According to r²SCAN, mercury chromium sulfide (space group Fd-3m, #227) has a local spin moment on Cr of 2.81 μB. In the lab, it shows an ordered moment of 2.71 μB (for Cr, 4.2 K).
At the vdW-DF2 level, CrF2 (space group P21/c) shows a local spin moment on Cr of 3.05 μB. In the lab, it shows an ordered moment of 3.96 μB (for Cr, 4.2 K).
At the vdW-DF3-opt2 level, tetragonal Cr5Si3 shows a local spin moment on Cr of 0.00 μB and a local spin moment on Si of 0.00 μB.
According to BLYP, AlB2-type chromium diboride has a local spin moment on Cr of 1.37 μB. Experimentally, it has an ordered moment of 0.5 μB (hexagonal C32 (AlB2-type), single crystal, for Cr, neutron scattering).